Calculated properties

## Sn$_4$Ni$_3$ (C2/m)
DFT (PBE) results
V/N: 18 Å^3/atom
experiment: volume = 17.86 Å³/atom (diffraction)

## PdHfSi (Pnma), Sb$_{Si}$ center, 1/8 substitution
PET-OMAD-S+D3(BJ) (machine-learned potential) results
substitutional energy: 1.3 eV